First-principles data

Within SCAN, tetragonal AgTlTe2 (space group I-4m2, No. 119) is found to have a calculated band-gap energy of 0.00 eV. Measurements on AgTlTe2 (phase not stated) find a band gap of 0.6 eV.
Within LAK, hexagonal GaPtMn (space group P63/mmc, No. 194) is found to have a cell parameter a of 4.380 Å and a cell length c of 5.708 Å. Experiment gives it a = 4.334, c = 5.583 Å (single crystal, 300 K, single-crystal X-ray diffraction).
strontium hexaferrite (Fe12SrO19) was studied in r²SCANh, where its atomic volume equals 10.7 Å³/atom. Experimentally, it has a volume of 10.81 Å³/atom (293 K, diffraction).
cubic HgTe (space group F-43m, No. 216) was studied in B3LYP, where its formation enthalpy equals -0.16 eV/atom. When HgTe (F-43m) is measured, the formation enthalpy is -32.2 kJ/mol (cubic, 298 K).
triclinic FeGeO6H6 (space group P1, No. 1) was studied in r²SCAN+D4, where its G (polycrystalline average) equals 52.7 GPa, its aggregate Young's modulus equals 132 GPa and its Poisson's ratio (polycrystalline average) equals 0.251.
Within MS2, β-FeSe (space group P4/nmm, No. 129) is found to have a formation enthalpy of -0.30 eV/atom. Experiment gives FeSe (P4/nmm) a formation enthalpy of -75.3 kJ/mol (298 K).
2-MnP4 was studied in PBE0, where its atomic volume equals 14.2 Å³/atom. When MnP4 (P-1) is measured, the volume is 14.61 Å³/atom (diffraction).
Within BEEF-vdW, orthorhombic IrCaO3 (space group Cmcm, No. 63) is found to have a C33 of 311 GPa, a C44 of 55.4 GPa and a C66 of 64.6 GPa.
Within HSE06+D3, B11 AgTi (space group P4/nmm, No. 129) is found to have a cell parameter a of 2.845 Å and a cell length c of 7.984 Å. In experiments on it, a = 4.11 Å (tP4).
Within rVV10, tetragonal SrC2 is found to have an atomic volume of 19.1 Å³/atom. In the lab, it shows a volume of 19.09 Å³/atom (diffraction).
cubic ZrO2 was studied in BLYP, where its formation enthalpy equals -3.48 eV/atom. Experiment gives ZrO2 (α, monoclinic, P21/c) a formation enthalpy of -263.04 kcal/mol (single crystal, 298.15 K).
Within r²SCAN+rVV10, Heusler SnTiPd2 is found to have a magnetization M of 0.00 μB per atom.
orthorhombic Bi2I4O13 (space group P212121, No. 19) was studied in vdW-DF-cx, where its atomic volume equals 15.4 Å³/atom. In experiments on it, the volume is 15.62 Å³/atom (163 K, diffraction).
Within PBE+D3, cubic VRu2Ge (space group Fm-3m, No. 225) is found to have an atomic volume of 13.2 Å³/atom.
delta-Er2S3 (using the r²SCAN-relaxed structure) was studied in G0W0 and the Wannier-Mott model, for the lowest exciton, which may be dark or indirect (remark: with the binding by the Wannier–Mott model; 4f levels left out), where its calculated optical band gap equals 2.79 eV. When it is measured, the band gap is 2.58 eV (monoclinic, single crystal).
Within HSE06+D3, La2O2Te (space group I4/mmm) is found to have a calculated band-gap energy of 2.89 eV.
Within DFT-HSE06, beta-Ge3N4 (space group P63/m, No. 176) is found to have a formation enthalpy of -0.10 eV/atom. Experiment gives Ge3N4 (phase not stated) a formation enthalpy of -61.9 kJ/mol (298 K).
C15 CaAl2 (space group Fd-3m) was studied in DFT-r2SCAN, where its formation enthalpy equals -0.37 eV/atom. Experiment gives it a formation enthalpy of -100 kJ/mol.
Within DFT-PBE, langbeinite-type Tl2Cd2S3O12 is found to have a formation enthalpy of -1.32 eV/atom.
monoclinic Bi4CsTe6 (space group C2/m, No. 12) was studied in B3LYP (remark: it relaxed far from the starting structure), where its cell parameter a equals 54.090 Å, its lattice constant b equals 4.513 Å, its cell length c equals 15.242 Å and its β angle equals 97.08 °. In experiments on Bi4CsTe6 (C2/m), a = 51.92, b = 4.402, c = 14.512 Å (single crystal, 293 K, single-crystal X-ray diffraction, on the paper's own axes).
orthorhombic NiLiPO4 (space group Pnma, No. 62) was studied in BEEF-vdW (remark: without LO-TO splitting), where its highest optical phonon frequency at Γ equals 1073 1/cm.
cubic SiP2O7 (space group Pa-3, No. 205) was studied in r²SCAN+rVV10 (remark: the highest polar mode's), where its TO phonon frequency at Γ equals 1226 1/cm.
Within SCAN, Li2Pd3B (space group P4332) is found to have a cell parameter a of 6.739 Å. In experiments on it, a = 6.753 Å (filled β-Mn type).
trigonal In2Zn3S6 (space group P3m1, No. 156) was studied in optB86b-vdW, where its cell parameter a equals 3.875 Å and its cell length c equals 18.292 Å. In experiments on it, a = 3.87, c = 18.9 Å (X-ray diffraction).